Calculations on Al3GaAs2PSb [Cm] with HSE yield a heat of formation of -0.49 eV per atom. Calculations on Ta3Nb2Au [P4/mmm] with AM05 yield a heat of formation of -0.02 eV per atom. With optB88-vdW, we obtain for GaSb3As4 [P-3m1] (remark: doubtful: it includes the strain energy of another functional's geometry) a heat of formation of 0.12 eV per atom. With AM05, we obtain for ZnAg2Sc3 [P4/mmm] a heat of formation of -0.31 eV per atom. With r²SCAN, we obtain for BiVTi2 [P4/mmm] a heat of formation of -0.07 eV per atom. Calculations on Ni3Na2Se4 [Fmmm] with GGA-PBEsol yield a heat of formation of -0.52 eV per atom. With vdW-DF3-opt1, we obtain for CdZn3TeSSe2 [Amm2] a heat of formation of -0.54 eV per atom. With DFT-LDA, we obtain for Sc3GaO [Pm-3m] a heat of formation of -1.79 eV per atom. Calculations on Pb5SnSi2 [I-4] with PET-OMAD-S (machine-learned potential) yield a heat of formation of 0.33 eV per atom. With vdW-DF3-opt1, we obtain for YC6 [R-3m] a heat of formation of -0.08 eV per atom. With vdW-DF-cx, we obtain for C15 Co2Zr a heat of formation of -0.38 eV per atom. As measured, Co2Zr (Fd-3m) has a formation enthalpy of -107 kJ/mol (298 K, direct synthesis calorimetry). Calculations on La4O [Pm-3m] with GGA-PBEsol yield a heat of formation of -1.19 eV per atom.